intermetallic Sr4Li4AlSn3 (space group P3m1, No. 156)
functional: DFT-PBEsol
density ρ: 3.844 g cm⁻³
average nearest-neighbor distance ⟨dNN⟩: 3.080 Å
a-axis length: 5.051 Å
lattice parameter c: 14.89 Å
avg. distance from Sn to its 3 NNs: 2.924 Å
avg. distance from Al to its 3 NNs: 2.932 Å

intermetallic NbRuAl2 (space group I-4m2, No. 119)
functional: DFT-PBEsol
average DOS within approximately ±0.4 eV of the Fermi level: 0.528 states/eV per atom

Br2Cl3Cs3IRb3 (space group Cmm2, No. 35)
functional: DFT-PBEsol
electron effective mass m*: 0.32 m0

intermetallic Ru5Ni (space group Pmn21, No. 31)
functional: DFT-PBE
bulk modulus B: 290 GPa

intermetallic Ti3Fe5 (space group Im-3m, No. 229)
functional: PET-OMat-S (machine-learned potential)
formation energy from the elements: -0.28 eV per atom

MgSnSTe (space group R3m), (11-20) surface, 18.3 Å film
functional: SevenNet-l3i5 (machine-learned potential)
surface energy: 0.28 J m⁻²

ZrTi3Mo4Si8 (space group C2), neutral C interstitial, 32-atom cell, from the pure elements
functional: PET-MAD-S 1.6 (machine-learned potential)
E_form: 0.53 eV

ZrTaC2 (space group R-3m), N substituting for C, 1 in 14
functional: PET-OMAD-S (machine-learned potential)
substitution energy E_sub: -1.62 eV

alpha-CsHF2 (space group I4/mcm)
functional: RPBE
volume: 20.7 Å³/atom

H4LiN2Na (space group Fdd2, No. 43), (010) facet, film thickness 10.5 Å
functional: DFT-PBE
theoretical bandgap energy: 2.35 eV

intermetallic TiTaAl4 (space group Amm2, No. 38), (010) facet, film thickness 7.9 Å
functional: optB88-vdW
remark: doubtful: it includes the strain energy of another functional's geometry
surface energy: 1.82 J m⁻²

AlIn3Se4 (space group P1), sheet, 1 layer
functional: r2SCAN+D3(BJ)
remark: doubtful
electron affinity (EA): 3.60 eV

Fe2GeO4 (space group Fd-3m, No. 227), silver-for-germanium substitution (Ag_Ge), 1 out of 4
functional: DFT-PBE
a-axis length: 8.561 Å
average nearest-neighbor distance at the 4-coordinate dopant site: 2.190 Å
ΔV/V (per-atom volumes): 3.858 %

tin germanide (Sn5Ge11) (space group Pmm2, No. 25)
functional: DFT-PBE
average DOS within approximately ±0.4 eV of the Fermi level: 0.054 states/eV per atom

GeSi11 (space group Pmm2), neutral Si vacancy (site 5 of 7), 24-atom cell, Ge-rich
functional: DFT-PBEsol
E_form: 3.14 eV

SbScTe3, lead-for-scandium substitution (Pb_Sc) in a sheet, 1 out of 4
functional: hybrid DFT (HSE06)
remark: doubtful
WF: 5.45 eV

hafnium titanate (space group Pmc21, No. 26), neutral missing hafnium atom (v_Hf), 24-site supercell
functional: DFT-PBEsol
remark: doubtful
max. atomic spin moment ms: 0.789 μ_B

rutile vanadium dioxide
functional: DFT-PBEsol
volume: 9.6 Å³/atom
experimental value: volume 9.77 Å³/atom (diffraction)

TaRuN (space group P4/nmm), neutral Ta vacancy, 24-atom cell
functional: DFT-PBE
mean radial displacement of the defect's first coordination shell (positive outward): 0.074 Å
max. displacement of host atoms: 0.244 Å

AlAs2In3P2 (space group Pm, No. 6)
functional: DFT-PBEsol
bulk modulus B: 65 GPa

GeO4Si (space group P21/c, No. 14)
functional: PBE0@PBE
theoretical smallest direct gap: 5.594 eV

Hf3Se4Te4Zr (space group Cm, No. 8)
functional: PBE+D3(BJ)
volume: 26.6 Å³/atom

cuprite cuprous oxide
functional: DFT-PBEsol
formation energy from the elements: -0.38 eV per atom
experimental value: formation enthalpy -0.5825 eV/atom (cuprite, 298 K)

Bi5SbNi6 (space group R32)
functional: DFT-PBEsol
formation energy from the elements: -0.10 eV per atom